Computed values

Calculations on CaF2-type nickel disilicide (+4.5% shear strain between [001] and [110]) with GFN1-xTB (tight binding) (remark: without LO-TO splitting) yield a top zone-centre optical mode of 209 cm⁻¹. Calculations on tetragonal Pb2SnS2Se (I4/mmm, no. 139) with GGA-PBEsol (remark: without LO-TO splitting) yield a top zone-centre optical mode of 167 cm⁻¹. Calculations on tetragonal CoMoSi4 (cobalt molybdenum silicide) (P4/mmm, no. 123) with MACE-MPA-0 (machine-learned potential) (remark: without LO-TO splitting) yield a top zone-centre optical mode of 428 cm⁻¹. Calculations on rock-salt strontium telluride with GGA-PBEsol (remark: without LO-TO splitting) yield a top zone-centre optical mode of 120 cm⁻¹. Calculations on L12 Ga3Sc (Pm-3m, no. 221) (-1.5% biaxial strain in the (111) plane) with r2SCAN meta-GGA (remark: without LO-TO splitting) yield a top zone-centre optical mode of 271 cm⁻¹. With SevenNet-0 (machine-learned potential), we obtain for hexagonal tungsten carbide (+3% biaxial strain in the (0001) plane, other dimensions held) (remark: without LO-TO splitting) a top zone-centre optical mode of 392 cm⁻¹. With PET-OMAD-S (machine-learned potential), we obtain for trigonal K2PdC2 (potassium palladium carbide) (P-3m1, no. 164) (remark: without LO-TO splitting) a top zone-centre optical mode of 1818 cm⁻¹. Experiment gives K2PdC2 (P-3m1) a highest zone-centre phonon of 1850 cm⁻¹ (powder, Raman). Calculations on trigonal Al2GaAsP2 (P3m1, no. 156) with GGA-PBEsol (remark: without LO-TO splitting) yield a top zone-centre optical mode of 432 cm⁻¹. Calculations on tetragonal ScNi2Si2 (scandium nickel silicide) (I4/mmm, no. 139) with GGA-PBEsol (remark: without LO-TO splitting) yield a top zone-centre optical mode of 474 cm⁻¹. With GGA-PBEsol, we obtain for epsilon-titanium hydride (I4/mmm, no. 139) (at 6 GPa) (remark: without LO-TO splitting) a top zone-centre optical mode of 1426 cm⁻¹. Calculations on rock-salt SrS (Fm-3m) with GGA-PBEsol (remark: without LO-TO splitting) yield a top zone-centre optical mode of 185 cm⁻¹. In the lab, SrS (Fm-3m) shows a zone-centre TO phonon of 194 cm⁻¹ (NaCl type). Calculations on rhombohedral bismuth (R-3m, no. 166) (at 1 GPa) with GGA-PBEsol (remark: without LO-TO splitting) yield a top zone-centre optical mode of 97 cm⁻¹. Experiment gives Bi (rhombohedral, R-3m) at ambient pressure a highest zone-centre phonon of 90 cm⁻¹ (single crystal, 300 K, Raman scattering). With GGA-PBEsol, we obtain for tetragonal VHfCSi (P4/mmm, no. 123) (remark: without LO-TO splitting) a top zone-centre optical mode of 542 cm⁻¹. Calculations on rhombohedral Y2ScAlN4 (yttrium scandium aluminum nitride) (R-3m, no. 166) with GGA-PBEsol (remark: without LO-TO splitting) yield a top zone-centre optical mode of 639 cm⁻¹. Calculations on hexagonal lutetium (Lu) (P6_3/mmc, no. 194) (+2% uniaxial strain along [0001]) with GGA-PBEsol (remark: without LO-TO splitting) yield a top zone-centre optical mode of 117 cm⁻¹. With GGA-PBE, we obtain for WC-type molybdenum monocarbide (remark: without LO-TO splitting) a top zone-centre optical mode of 592 cm⁻¹. With GGA-PBEsol, we obtain for tetragonal Ti-Nb-Al compound TiNbAl2 (I-4m2, no. 119) (remark: without LO-TO splitting) a top zone-centre optical mode of 354 cm⁻¹. Calculations on cubic calcium chloride (CaCl2) (Fm-3m, no. 225) with GGA-PBEsol (remark: without LO-TO splitting) yield a top zone-centre optical mode of 194 cm⁻¹. With GGA-PBEsol, we obtain for rock-salt LiCl (Fm-3m) (+3.6% biaxial strain in the (001) plane) (remark: without LO-TO splitting) a top zone-centre optical mode of 267 cm⁻¹. Experiment gives LiCl (Fm-3m) a highest zone-centre phonon of 201 cm⁻¹ (film, far-infrared transmission). Calculations on TiIr3 (I4/mmm) with GGA-PBEsol (remark: without LO-TO splitting) yield a top zone-centre optical mode of 243 cm⁻¹. Calculations on D022 titanium trialuminide (I4/mmm, no. 139) (-0.8% uniaxial strain along [001]) with DFT-LDA (remark: without LO-TO splitting) yield a top zone-centre optical mode of 357 cm⁻¹. With GGA-PBEsol, we obtain for rhombohedral dibarium nitride (Ba2N) (R-3m, no. 166) (remark: without LO-TO splitting) a top zone-centre optical mode of 320 cm⁻¹. Calculations on vacancy-ordered double perovskite cesium tellurium iodide (at 2 GPa) with GGA-PBEsol (remark: without LO-TO splitting) yield a top zone-centre optical mode of 175 cm⁻¹. Calculations on tetragonal Rh-Ag-Cu compound RhAgCu2 (P4/mmm, no. 123) with MACE-MPA-0 (machine-learned potential) (remark: without LO-TO splitting) yield a top zone-centre optical mode of 215 cm⁻¹.